First-principles data

1. löllingite (FeAs2), on the lattice of RuAs2: PBE calculated smallest direct gap 0.335 eV
2. CoAg2Al (space group No. 156): EAM (force field) (remark: without LO-TO splitting) top optical phonon 274 cm-1
3. In4S5Se (space group C2), +0.8% biaxial strain in the (010) plane: PBE volume 23.6 Å³/atom
4. HfGe4SiN8 (space group C2/m): PBE hole mass (harmonic mean over directions) 0.457 m_e
5. Ba2AlTaO6 (space group No. 123): MS2 (remark: doubtful) hole mass (harmonic mean over directions) 1.432 m_e
6. Ti3TlC (space group Pm-3m): rSCAN density of states within about 0.2 eV of the Fermi level 0.761 states/eV per atom
7. SnPtS4 (space group P2/m), -2.25% biaxial strain in the (001) plane, other dimensions held: HSE06@PBE calculated band gap 1.11 eV
8. Mg2CoNb2O8 (space group No. 15): PBE+U volume 11.5 Å³/atom
9. In2MnSnTe4 (space group I-42m), +1.6% biaxial strain in the (001) plane, other dimensions held: PBE largest spin moment on one atom 3.969 μB
10. Ga2AlPAs2 (space group I-4m2), +2% biaxial strain in the (001) plane: PBE strain normal to the (001) plane -1.762 %
11. Er3Co3Hg (space group Cmcm): PBE energy of formation -0.27 eV/atom
12. stannite Cu2MnSnS4: MS2 largest spin moment on one atom 4.180 μB; vs observed: ordered moment 4.28 μB (for Mn, at 2 K, by neutron diffraction, on a single crystal)
13. YScAl2N4 (space group No. 10): SevenNet-0 (machine-learned potential) volume 10.9 Å³/atom
14. PbBi (space group P4/mmm): SevenNet-0 (machine-learned potential) shear modulus (Hill average) 5.23 GPa, Young's modulus (Hill average) 15.12 GPa, elastic constant C11 56.53 GPa, elastic constant C12 39.12 GPa, elastic constant C13 43.01 GPa, elastic constant C33 47.24 GPa
15. CdZn3SSe3 (space group No. 160), -2% uniaxial strain along [1-100]: revTPSS hole mass (harmonic mean over directions) 0.288 m_e
16. YAlN2 (space group No. 123): PW91 elastic constant C33 339.4 GPa, elastic constant C44 146.7 GPa
17. In4Al2B2Sb3As5 (space group No. 38), +3.38% shear strain between [100] and [010]: r2SCAN energy relative to the unstrained cell 2.129 meV/atom, shear stress 0.802 GPa
18. Ge2SiN4 (space group No. 11), +3% biaxial strain in the (001) plane, other dimensions held: PBE mean distance to the nearest neighbour 1.819 Å, shortest distance from Ge to its first shell of neighbours 1.874 Å, longest distance from Ge to its first shell of neighbours 1.904 Å
19. Zn2AsI (space group No. 156): LDA energy of formation -0.35 eV/atom
20. 1T-HfS2 (space group P-3m1), +2% uniaxial strain along [1-100]: MACE-MPA-0+D3(BJ) (machine-learned potential) energy relative to the unstrained cell 3.784 meV/atom, uniaxial stress, positive in tension 2.787 GPa
21. CsO3Cl (space group No. 62): r2SCAN (remark: doubtful) mean electron mass 2.41 m_e
22. Zr2NbVSi4 (space group No. 47): PBE density 5.585 g/cm³, mean distance to the nearest neighbour 2.647 Å, lattice constant a 3.689 Å, lattice constant b 4.609 Å, lattice constant c 7.671 Å, mean distance from the Zr site to its 12 nearest neighbours 2.870 Å
23. K3Ag3P2 (space group No. 47): PBEsol volume 36.7 Å³/atom
24. SbY3O6 (space group No. 146): rSCAN calculated smallest direct gap 3.308 eV